Simulation summary

sodium copper manganese fluoride (NaCuMnF<sub>6</sub>) in P4<sub>2</sub>nm
functional: PBE+U
a: 5.038 Å
length of lattice vector c: 9.333 Å

Ge<sub>3</sub>SiO<sub>8</sub> in C2
functional: PBEsol
effective mass of electrons: 0.52 m0

BaSrHfTiO<sub>6</sub> in Pmmm, +2% biaxial strain in the (100) plane, other dimensions held
functional: PBE+rVV10L
calculated minimum vertical band gap: 2.401 eV

L21 NbRu<sub>2</sub>Al
functional: PBE
Poisson's ratio (Hill): 0.281
v<sub>L</sub> (polycrystal): 6.568 km/s
transverse acoustic velocity v<sub>T</sub> in polycrystalline form: 3.624 km/s
elastic Debye temperature θ<sub>D</sub>: 490.0 K

tungsten molybdenum selenide (WMoSe<sub>4</sub>) in P-6m2, -0.8% biaxial strain in the (0001) plane
functional: PET-OMat-S+D3(BJ) (machine-learned potential)
E<sub>strain</sub>: 1.735 meV/atom
mean in-plane stress (negative in compression): -1.773 GPa

SiGe<sub>15</sub> in P3m1
functional: r2SCAN
crystal density: 5.128 g/cm³
⟨d<sub>NN</sub>⟩: 2.442 Å
a: 3.984 Å
length of lattice vector c: 26.32 Å
avg. NN distance at the Si site (4 neighbors): 2.426 Å

SiSbBr in P3m1
functional: LDA
calculated energy gap: 0.00 eV

Sr<sub>2</sub>ZnBi<sub>2</sub> intermetallic in Ibam, +2.4% uniaxial strain along [001], other dimensions held
functional: PBE+D3
E<sub>strain</sub>: 3.320 meV/atom
uniaxial stress (tension positive): 1.245 GPa

hcp Au
functional: PBE
lowest zone-center optical phonon frequency (negative if imaginary): 34.55 1/cm

Sc<sub>2</sub>Ge<sub>2</sub>Te<sub>5</sub> in P-3m1, +0.5% biaxial strain in the (11-20) plane
functional: GLLB-SC
calculated minimum vertical band gap: 1.296 eV

magnesium cadmium telluride (MgCdTe<sub>2</sub>) in I-42d
functional: PET-OMAD-S (machine-learned potential)
volume: 33.8 Å³/atom

sodium niobium oxide (Na<sub>3</sub>NbO<sub>8</sub>) in I-42m
functional: r2SCAN+D3(BJ)
effective mass of electrons: 2.47 m0

Mo<sub>2</sub>Se<sub>2</sub>TeS, free-standing 2D crystal, +0.75% biaxial strain in its plane
functional: PBE
⟨d<sub>NN</sub>⟩: 2.555 Å
thickness between the outermost atoms: 3.780 Å
shortest Te nearest-neighbour distance: 2.789 Å
longest Te bond length in the first coordination shell: 2.813 Å

Sc<sub>2</sub>Se<sub>2</sub>Te, free-standing 2D crystal, +3.6% biaxial strain in its plane
functional: MACE-MPA-0+D3(BJ) (machine-learned potential)
E<sub>strain</sub>: 19.96 meV/atom
mean normal membrane stress (tension positive): 3.067 N/m

TaCo3 in P3m1, at 5 GPa
functional: PBEsol
mean density of states in a window of roughly ±0.4 eV centred on E<sub>F</sub>: 1.353 states/eV per atom
ΔH relative to R-3m: 89.96 meV/atom

TaNbP2 in Cm
functional: PBEsol
volume: 15.6 Å³/atom

CoAl<sub>3</sub> intermetallic in Pm-3m, -1.5% uniaxial strain along [111]
functional: MEAM (force field)
lowest zone-center optical phonon frequency (negative if imaginary): 187.4 1/cm

Na<sub>4</sub>NI in P-6m2
functional: PBE
volume: 25.6 Å³/atom

AlIn3NSb3 in R3m, +2.4% biaxial strain in the (0001) plane
functional: PBE
calculated energy gap: 0.00 eV

Hf<sub>3</sub>Si<sub>3</sub>As<sub>8</sub> in C2
functional: r2SCAN
As-site bond distance averaged over the first neighbor shell: 2.445 Å

Al8 Cu2 Pt1 Ru1 in C2, +1% isotropic strain within the (001) plane
functional: SevenNet-l3i5 (machine-learned potential)
E<sub>strain</sub>: 0.977 meV/atom
mean in-plane stress (negative in compression): 0.989 GPa

LaAs in Fm-3m, on the lattice of LaP
functional: revPBE
remark: without LO-TO splitting
highest phonon wavenumber at q = 0 (without LO–TO splitting): 148 1/cm

copper gallium aluminum oxide (Cu<sub>2</sub>GaAlO<sub>4</sub>) in P-3m1
functional: PBE
calculated energy gap: 1.38 eV
expt.: CuAl0.5Ga0.5O2 (alloy, R-3m): band gap 2.84 eV (optical absorption)

niobium zirconium nitride (NbZrN<sub>2</sub>) in P-6m2
functional: PBEsol
volume: 11.1 Å³/atom

indium gallium phosphide (InGa<sub>4</sub>P<sub>5</sub>) in R3m
functional: PET-OMat-S (machine-learned potential)
shear modulus (VRH average): 43.62 GPa
Hill-averaged Young's modulus: 108.7 GPa
C<sub>11</sub>: 134.5 GPa
C<sub>12</sub>: 41.46 GPa
C<sub>13</sub>: 34.53 GPa
C<sub>33</sub>: 151.7 GPa

cadmium copper sulfide (CdCuS<sub>2</sub>) in R3m
functional: MACE-MPA-0 (machine-learned potential)
C<sub>44</sub>: 13.10 GPa
Poisson's ratio (Hill): 0.368
v<sub>L</sub> (polycrystal): 4.250 km/s
transverse acoustic velocity v<sub>T</sub> in polycrystalline form: 1.944 km/s
elastic Debye temperature θ<sub>D</sub>: 233.3 K

PbSb2O6-type CaSb<sub>2</sub>O<sub>6</sub> in P-31m, +0.75% uniaxial strain along [1-100]
functional: PBEsol
avg. transverse strain ε<sub>T</sub>: -0.266 %

Cu<sub>4</sub>ClI<sub>3</sub> in Cm, at 2 GPa
functional: vdW-DF
effective mass of electrons: 0.23 m0

manganese gold oxide (Mn<sub>3</sub>Au<sub>3</sub>O<sub>8</sub>) in R32
functional: PBE
remark: doubtful
length of lattice vector c: 9.881 Å

GeSi<sub>3</sub>O<sub>8</sub> in C2/m
functional: r2SCAN
volume: 8.2 Å³/atom

sodium beryllium oxide (Na<sub>2</sub>Be<sub>2</sub>O<sub>3</sub>) in P2<sub>1</sub>/c, +3.38% shear strain between [001] and [010]
functional: CHGNet 0.3.0 (machine-learned potential)
remark: without LO-TO splitting
highest phonon wavenumber at q = 0 (without LO–TO splitting): 840 1/cm

Mn2PdZn in P4/mmm, on the lattice of Mn2AuZn
functional: revTPSS
mean density of states in a window of roughly ±0.2 eV centred on E<sub>F</sub>: 0.539 states/eV per atom
average electron speed at the Fermi level: 5.617 10⁵ m/s
spin polarisation near the Fermi level: -35.87 %
maximum site-projected spin moment: 3.816 μB